## Sr2MnRh4Sb3 (P-4m2, tetragonal)
mBEEF results
remark: not the ground state; doubtful: it includes the strain energy of another functional's geometry
formation energy per atom: -0.79 eV atom⁻¹

## Hf4ZrAl (P-6, hexagonal)
RPA@r2SCAN results
formation energy per atom: -0.11 eV atom⁻¹

## NbPt3S8 (P-3m1, trigonal)
rVV10 results
formation energy per atom: -0.54 eV atom⁻¹

## MgVI4 (P2/m, monoclinic), two-dimensional crystal, layer number N = 1
rVV10 results
formation energy per atom: -1.02 eV atom⁻¹

## CaYSe2 (P4/mmm)
vdW-DF-cx results
formation energy per atom: -1.98 eV atom⁻¹

## Co3NiAg2Al15 (Cm, monoclinic)
SOGGA11 results
remark: doubtful: it includes the strain energy of another functional's geometry
formation energy per atom: -0.13 eV atom⁻¹

## BaReF6 (R-3m)
SevenNet-0 (machine-learned potential) results
formation energy per atom: -2.73 eV atom⁻¹

## MgRh3B (Pm-3m, cubic)
WC results
formation energy per atom: -0.37 eV atom⁻¹

## α-quartz GeO2 (P3121, trigonal)
SevenNet-0 (machine-learned potential) results
formation energy per atom: -1.67 eV atom⁻¹
lab value: formation enthalpy -550 kJ/mol (298 K, thermochemical tables)

## MoWB (P4/mbm, tetragonal)
GGA-PBEsol results
formation energy per atom: -0.34 eV atom⁻¹

## WMoS3Se (Pmc21, orthorhombic)
r2SCAN+D3(BJ) results
formation energy per atom: -0.94 eV atom⁻¹

## scheelite LuNbO4 (I41/a, tetragonal)
HSE results
formation energy per atom: -3.26 eV atom⁻¹

## Ba2Y4Se5S (C2/m)
SevenNet-l3i5 (machine-learned potential) results
formation energy per atom: -1.89 eV atom⁻¹

## V3Te (Pm-3n, cubic)
HSE results
formation energy per atom: -0.29 eV atom⁻¹

## Cu4Al3GaSe2Te6 (P1, triclinic)
r²SCAN results
formation energy per atom: -0.44 eV atom⁻¹

## SrCoSi (P4/nmm, tetragonal)
mBEEF results
remark: doubtful: it includes the strain energy of another functional's geometry
formation energy per atom: -0.40 eV atom⁻¹